DFT results

Calculations on pyrite-type RhTe$_{2}$ with PBEsol yield a volume of 22.1 Å³ per atom. Experiment gives it a volume of 22.27 Å³/atom (diffraction). Calculations on GaAl5AsP5 [Pmm2] with GFN1-xTB (tight binding) yield a volume of 21.6 Å³ per atom. With r2SCAN+rVV10, we obtain for orthorhombic PbO a volume of 19.2 Å³ per atom. As measured, it has a volume of 19.22 Å³/atom (diffraction). Calculations on cubic BaZrO3 [Pm-3m] with PBE yield a volume of 15.1 Å³ per atom. In the lab, it shows a volume of 14.73 Å³/atom (diffraction). With PBE, we obtain for monoclinic indium aluminum arsenide (In$_{4}$AlAs$_{5}$) [Cm] a volume of 28.1 Å³ per atom. Calculations on SnGeSi4 [C2221] with PET-OMAD-S (machine-learned potential) yield a volume of 22.5 Å³ per atom. With PBE, we obtain for monoclinic SnGe$_{3}$F$_{8}$ [C2] a volume of 18.9 Å³ per atom. Calculations on tetragonal tin oxide (SnO$_{2}$) [P4$_{2}$/nmc] with rigid-ion Morse (force field) yield a volume of 11.8 Å³ per atom. When SnO2 (P42/mnm) is measured, the volume is 11.91 Å³/atom (diffraction). Calculations on scotlandite (PbSO$_{3}$) with MACE-MPA-0 (machine-learned potential) yield a volume of 15.8 Å³ per atom. Experimentally, it has a volume of 14.77 Å³/atom (diffraction). With EAM (force field), we obtain for PtAg [P4/mmm] a volume of 15.9 Å³ per atom. Calculations on orthorhombic MgZnGeO$_{4}$ [Imma] with rigid-ion Morse (force field) yield a volume of 10.2 Å³ per atom. Calculations on rhombohedral intermetallic W$_{3}$Mo [R-3m] with PBE yield a volume of 16.1 Å³ per atom. Calculations on tetragonal CsRbSnI$_{4}$Br$_{2}$ [I-4m2] with PET-OMAD-S (machine-learned potential) yield a volume of 39.8 Å³ per atom. Calculations on monoclinic intermetallic CaLa$_{5}$ [C2/m] with PBEsol yield a volume of 35.2 Å³ per atom. Calculations on Cu2SnS3 [Cc] with PET-OMAD-S (machine-learned potential) yield a volume of 19.5 Å³ per atom. Measurements on it find a volume of 20.11 Å³/atom (diffraction). With PET-OMat-S (machine-learned potential), we obtain for monoclinic In$_{2}$AlGaP$_{3}$As [Cm] a volume of 24.1 Å³ per atom. With PET-OMat-S (machine-learned potential), we obtain for orthorhombic In$_{2}$Al$_{3}$P$_{4}$As [Imm2] a volume of 23.4 Å³ per atom. Calculations on orthorhombic intermetallic PdAuSn$_{8}$ [C222] with PBE yield a volume of 25.7 Å³ per atom. With PET-MAD-S 1.6 (machine-learned potential), we obtain for trigonal PbSbAsO$_{6}$ [P312] a volume of 13.8 Å³ per atom. With PBEsol, we obtain for tetragonal intermetallic LiPd$_{6}$Cd [P4/mmm] a volume of 14.7 Å³ per atom. Calculations on monoclinic bismuth indium telluride (BiInTe$_{3}$) [C2/m] with r2SCAN+D4 yield a volume of 33.5 Å³ per atom. Calculations on Sb4SSeTe4 [Cm] with PET-MAD-S 1.6+D3(BJ) (machine-learned potential) yield a volume of 30.2 Å³ per atom. With PBE, we obtain for trigonal strontium zinc nitride (SrZn$_{2}$N$_{2}$) [P-3m1] a volume of 13.8 Å³ per atom. Calculations on Zn6Se2STe3 [P31m] with WC yield a volume of 24.5 Å³ per atom. Calculations on orthorhombic SnGeN$_{2}$ [Ima2] with optB88-vdW yield a volume of 14.8 Å³ per atom. Calculations on orthorhombic MgSnSiO$_{5}$ [Amm2] with SevenNet-0 (machine-learned potential) yield a volume of 11.6 Å³ per atom. Calculations on rhombohedral potassium yttrium fluoride (KYF$_{4}$) [R-3m] with LDA yield a volume of 14.8 Å³ per atom. Measurements on KYF4 (P32) find a volume of 15.83 Å³/atom (293 K, diffraction). Calculations on monoclinic indium gallium aluminum nitride (InGaAlN$_{3}$) [Cm] with PBEsol yield a volume of 12.5 Å³ per atom. With PBE, we obtain for monoclinic Ba$_{2}$SbVO$_{6}$ [Pm] a volume of 18.7 Å³ per atom. With PBE, we obtain for cubic perovskite BaRuO$_{3}$ [Pm-3m] a volume of 13.2 Å³ per atom. In experiments on BaRuO3 (R-3m), the volume is 13.78 Å³/atom (diffraction). Calculations on monoclinic tungsten titanium carbide (WTi$_{5}$C$_{6}$) [C2/m] with SevenNet-0 (machine-learned potential) yield a volume of 10.2 Å³ per atom. Calculations on trigonal intermetallic Ir$_{3}$CuCo$_{2}$Al$_{6}$ [P-3m1] with MACE-MPA-0 (machine-learned potential) yield a volume of 13.0 Å³ per atom.